Simulation summary

According to SevenNet-l3i5 (machine-learned potential), ordered Hf0.5Zr0.5N (C2) has a Hill-averaged shear modulus G_H of 122.4 GPa, an aggregate Young's modulus Y (VRH) of 316.4 GPa, a ν (Hill average) of 0.292, a polycrystalline longitudinal sound velocity of 6.348 km s⁻¹, a polycrystalline transverse sound velocity of 3.441 km s⁻¹ and a Debye temperature Θ_D from the average sound velocity of 500.0 K. At the DFT (PBE) level, RuCoNiSi6 (P3m1) shows a density of states N(E) averaged over approximately E_F ± 0.2 eV of 0.366 states/eV per atom. At the DFT (PBE) level, LaNiO3 (R-3c) shows a volume per atom of 11.5 Å3/atom. Experimentally, it has a volume of 11.25 Å³/atom (diffraction). At the DFT-LDA level, Cs2PbCdBr6 (Pmm2) shows a lattice constant a of 5.613 Å, a lattice constant b of 11.01 Å, a cell parameter along the c axis of 5.643 Å, a D_calc of 5.070 g/cc, a ⟨d_NN⟩ of 2.940 Å and a shortest Pb–X distance (X in the first shell) of 2.816 Å. At the DFT-LDA level, alpha-silicon nitride shows a harmonic mean of the directional hole effective masses of 1.371 m_e. At the rev-vdW-DF2 level, ZrTi2MoSi8 (C222) ([001] axis strained uniaxially by -2.4%) shows a calculated band gap E_g of 0.00 eV. At the DFT (PBE) level, SnSiGeC (R3m) shows a volume per atom of 19.1 Å3/atom. According to PET-OMAD-S (machine-learned potential), aluminum antimonide (Cmcm) (remark: doubtful: it relaxed to a cell whose proportions differ from the given one's by over 8%) has an energy difference ΔE with respect to the zincblende phase of 125.8 meV atom⁻¹. At the SCAN level, Sr2ZrSnO6 (Pmm2) shows a CBM effective mass of 0.33 m_e. At the PET-OMAD-S (machine-learned potential) level, LaAgSb2 (P4/nmm) (biaxially strained by +1.2% in the (100) plane) shows a ΔE vs. the undeformed cell of 1.927 meV atom⁻¹ and a direction-averaged in-plane stress σ_ip (positive for tension) of 1.059 GPa. According to DFT (PBEsol), Ag2GaAlO4 (P-3m1) has a Hill-averaged shear modulus G_H of 55.71 GPa, an aggregate Young's modulus Y (VRH) of 150.0 GPa, a single-crystal elastic constant C11 of 269.9 GPa, a single-crystal elastic constant C12 of 88.19 GPa and a single-crystal elastic constant C13 of 80.04 GPa. According to SevenNet-0 (machine-learned potential), hcp Ir (P63/mmc) (-2% biaxial strain in the (0001) plane) has a volume per atom of 14.3 Å3/atom. In experiments on unstrained Ir (Fm-3m), the volume is 14.15 Å³/atom (diffraction). According to RPBE, HfZr2SiO8 (Pmm2) has a CBM effective mass of 0.41 m_e. At the HSEsol level, Sc2AlBiO6 (R3) (+1% biaxial strain in the (0001) plane) shows a calculated direct gap E_g,dir of 3.799 eV. At the MACE-MPA-0 (machine-learned potential) level, PtPdAu6 (P4/mmm) shows a single-crystal elastic constant C44 of 45.40 GPa. At the r²SCAN+rVV10 level, MoReS4 (P-6m2) (on the lattice of MoReSe4) shows a net spin moment of 0.09 Bohr magnetons per atom.